We ran DFT (PBEsol) on Ni₂AgSn₂ (P3m1, trigonal) and found that its density is 9.256 g/cm³, its mean distance to the nearest neighbour is 2.574 Å, its lattice constant a is 4.247 Å, its lattice constant c is 5.312 Å and its mean distance from the Ni site to its 11 nearest neighbours is 2.699 Å.
When Sc₂In₃AlN₆ (Pm, monoclinic) is calculated with SCAN, the calculated smallest direct gap is 2.177 eV.
When ordered Ge₀.₅Si₀.₅O₂ (P2₁2₁2, orthorhombic) (at 4 gigapascals) is calculated with PET-OMAD-S (machine-learned potential), the volume is 8 Å³ per atom.
We ran DFT (r2SCAN) on V₃W (Fm3̄m, cubic) and found that its lowest optical phonon at the zone centre (negative if imaginary) is 203.7 cm⁻¹.
When vacancy-ordered double perovskite Cs₂WCl₆ (Fm3̄m, cubic) is calculated with DFT (PBEsol), the volume is 29 Å³ per atom. As measured, it has a volume of 29.87 Å³/atom (293 K, diffraction).
When AlB₇As₈ (Imm2, orthorhombic) is calculated with SCAN, the calculated band gap is 0.0 eV.
We ran MEAM (force field) on alpha-Ti (+1% biaxial strain parallel to (0001)) (remark: without LO-TO splitting) and found that its highest zone-center phonon is 216 cm⁻¹.
When ordered Hf₀.₅Zr₀.₅Ge₀.₅Si₀.₅O₄ (I4̄, tetragonal) (ε_[001] = -1.6%, uniaxial) is calculated with PET-MAD-S 1.6 (machine-learned potential), the energy relative to the unstrained cell is 2.218 meV/atom and the uniaxial stress, positive in tension is -4.532 GPa.